According to r2SCAN, MnFe3P2 in Pmc21 has an enthalpy of formation of -0.4 eV/atom.

According to r2SCAN, Al10Si2O19 in Pm has an enthalpy of formation of -3.2 eV/atom.

At the r2SCAN level, WAlSi in P3212 shows an enthalpy of formation of -0.3 eV/atom.

At the r2SCAN+rVV10 level, Ba₂Rh₂GeSi in P4mm, No. 99 shows an enthalpy of formation of -0.8 eV/atom.

According to r2SCAN+U, NiTi2O2(PO4)2 in P21/c has an enthalpy of formation of -2.7 eV/atom.

At the r2SCAN level, Ni₂Au₂In in P4/mbm, No. 127 shows an enthalpy of formation of 0.0 eV/atom.

At the r2SCAN level, Ca₂MnGa₃ in Cmcm, No. 63 shows an enthalpy of formation of -0.4 eV/atom.

At the r2SCAN+U level, monoclinic Li₃Fe₂(PO₄)₃ shows an enthalpy of formation of -2.4 eV/atom.

According to r2SCAN, Li₃Mn₂USe₆ in C2/m, No. 12 has an enthalpy of formation of -1.3 eV/atom.

At the r2SCAN level, RbAcCr2O8 in P-3m1 shows an enthalpy of formation of -2.4 eV/atom.

According to r2SCAN, Nb₁₀Sn₃Ge₃ in Fmm2, No. 42 has an enthalpy of formation of -0.4 eV/atom.

At the r2SCAN+rVV10 level, Cs2PbGeCl6 in Fm-3m shows an enthalpy of formation of -1.7 eV/atom.

According to r2SCAN+rVV10, MgBr₂·9H₂O in C2/c, No. 15 has an enthalpy of formation of -1.2 eV/atom.

At the r2SCAN level, Ce3AgGeS7 in P63 shows an enthalpy of formation of -1.7 eV/atom.

At the r2SCAN level, Zr₂CoZn in P4/mmm, No. 123 shows an enthalpy of formation of -0.3 eV/atom.

At the r2SCAN+rVV10 level, CdAs₂ in P2₁/c, No. 14 shows an enthalpy of formation of -0.1 eV/atom. Measurements on CdAs2 (I4122) find a formation enthalpy of -23.4 kJ/mol (by electromotive force measurements).

According to r2SCAN, Ag₂GeO₄ in Fddd, No. 70 has an enthalpy of formation of -0.8 eV/atom.

At the r2SCAN+U level, NaCo3(HAsO4)2(AsO4) in C2/c shows an enthalpy of formation of -1.5 eV/atom.

At the r2SCAN level, Nb₅AlSn₂ in I4/mcm, No. 140 shows an enthalpy of formation of -0.3 eV/atom.

At the r2SCAN level, Ba₄Pd₃Au in Pmm2, No. 25 shows an enthalpy of formation of -0.6 eV/atom.

At the r2SCAN level, Ni₁₅IrGe₄ in P4/mmm, No. 123 shows an enthalpy of formation of -0.2 eV/atom.

At the r2SCAN level, Cu₂AgZn₂ in P4/mbm, No. 127 shows an enthalpy of formation of 0.0 eV/atom.

According to r2SCAN, CaSn(PO₄)₂ in C2/c, No. 15 has an enthalpy of formation of -2.6 eV/atom.

According to r2SCAN, Y3MgCu3 in Cmcm has an enthalpy of formation of -0.2 eV/atom.